DFT results

crystal; symmetry; case; theory; remark; result; expt.
Ge3Te4; R-3m; -; rev-vdW-DF2; -; "theoretical density 6.27 g cm⁻³; decomposition energy (negative if stable) 30 meV per atom; total density of states (TDOS) at E_F 0.64 per eV per atom"; -
In3SbTe3; Cm; -; HSE06; -; calculated direct gap E_g^dir 0.76 eV; -
rock-salt hafnium mononitride; Fm3̄m; -; r²SCAN; -; "shear elastic modulus 166 GPa; modulus of elasticity 416 GPa"; shear modulus = 174 GPa (rock salt), Young's modulus = 411 GPa (rock salt)
Fe7Ga; P4/mmm; -; r²SCAN; -; formation energy from the elements -0.06 eV per atom; -
SrIr2P2; P3221; -; r²SCAN; -; calculated band gap 0.38 eV; -
(0 0 1)-oriented W₈Sn₇PdO₃₂ surface; C2; -; r²SCAN; -; surface energy γ 0.34 J/m2; -
NaNiSO₄F; C2/c; -; r²SCAN+U; -; V/N 11.3 Å³/atom; -
Mg2Sn3O8; P63mc; (10-10) surface; r²SCAN; -; ionization energy 7.09 eV; -
GaCo₈; I4/mmm; -; r²SCAN; -; magnetization M 1.55 μB per atom; -
Fe3Zn; Cmmm; -; r²SCAN; -; calculated band gap 0.00 eV; -
GaKSb₄; Pnma; -; r²SCAN+rVV10; -; V/N 32.2 Å³/atom; -
(0 1 2)-oriented Co₃FeB₄ surface; Pm; -; BEEF-vdW, on RPBE's structures; -; adsorption energy ΔE_O calculated with the BEEF-vdW functional -0.75 eV; -
NiY₅S₄; C2/m; -; r²SCAN; -; formation energy from the elements -1.89 eV per atom; -
(1 1 0)-oriented Mo₂WO₆ surface; P4₂/mnm; -; r²SCAN+U+rVV10; -; ionization energy 5.23 eV; -
TiMnLa₂O₆; P2₁/c; start: r²SCAN; DFT (r²SCAN); -; E_g (r2SCAN starting point of G0W0) 1.58 eV; -
Pt₅Ca; P6/mmm; -; r²SCAN; -; "shear elastic modulus 80 GPa; modulus of elasticity 209 GPa"; -
SnMgAsP; Cc; -; HSE06; -; "calculated direct gap E_g^dir 1.65 eV; calculated E_gap with SO coupling 1.61 eV; theoretical density 3.94 g cm⁻³; decomposition energy (negative if stable) 2 meV per atom"; -
(0 0 1)-oriented GaNa₃S₃ surface; P2₁/c; -; r²SCAN; -; surface energy γ 0.33 J/m2; -
Sc₅CN₄; I4/m; -; r²SCAN; -; bulk modulus 201 GPa; -
MoHfN₂; Pnma; -; r²SCAN; -; magnetization M 0.00 μB per atom; -
(1 1 1)-oriented GaPdCu₂ surface; P4/mmm; -; the study of adsorption in BEEF-vdW (on RPBE's structures); -; "Bayesian error estimate σ for the adsorption energy of carbon (BEEF-vdW) 0.38 eV; BEEF-vdW ensemble spread in ΔE_ads(CH₃) 0.13 eV; BEEF-vdW error estimate for the adsorption energy of C relative to that of CH₃ 0.38 eV"; -
PdSrTeO₆; P312; antisite Te on the Pd sublattice; the study of a defect (r²SCAN, against HSE06's band edges); -; mid-gap defect formation energy in the most favourable chemical-potential limit -0.33 eV; -
CdPb₂Br₆; P3̄1m; -; r²SCAN+rVV10; -; calculated band gap 3.16 eV; -
dolomite-type MgSnB₂O₆; -; -; r²SCAN; -; "electron density-of-states effective mass 0.76 m_e; valence-band DOS effective mass 12.57 m_e; smallest vertical gap to the next band up among states near the conduction band edge 2.71 eV; lightest principal electron mass 0.59 m_e; heaviest principal electron mass 1.42 m_e; absolute CBM offset between spin channels 0.00 eV"; -
Hg₂Ag₅Mg; Pbam; H at an interstitial site; BEEF-vdW; -; ΔM_tot of the cell on adding one H atom 0.00 Bohr magnetons; -
Rb₂Te₂; Pbam; -; r²SCAN+rVV10; -; "shear elastic modulus 11 GPa; modulus of elasticity 27 GPa"; -
(1 3 0)-oriented Ta₃SiC surface; Cmcm; -; RPBE; -; DFT (RPBE) adsorption energy for N* -1.44 eV; -
(011̄5)-oriented paraelectric LN surface; -; -; r²SCAN+rVV10; -; surface energy γ 1.11 J/m2; -
ScY₅N₆; C2/m; -; r²SCAN; -; high-frequency dielectric constant ε_∞ (r2SCAN) 9.83; -
melilite-type barium magnesium disilicate; -; -; HSE06; -; calculated direct gap E_g^dir 6.43 eV; -
NiBe₈Zn₇S₁₆; P1; -; r²SCAN; the magnetic order is undecided; magnetization M 0.06 μB per atom; -
Heusler Ni2MnSn; Fm-3m; -; r²SCAN; -; magnetization M 1.11 μB per atom; saturation moment per atom = 0.97 μB (low-temperature magnetization)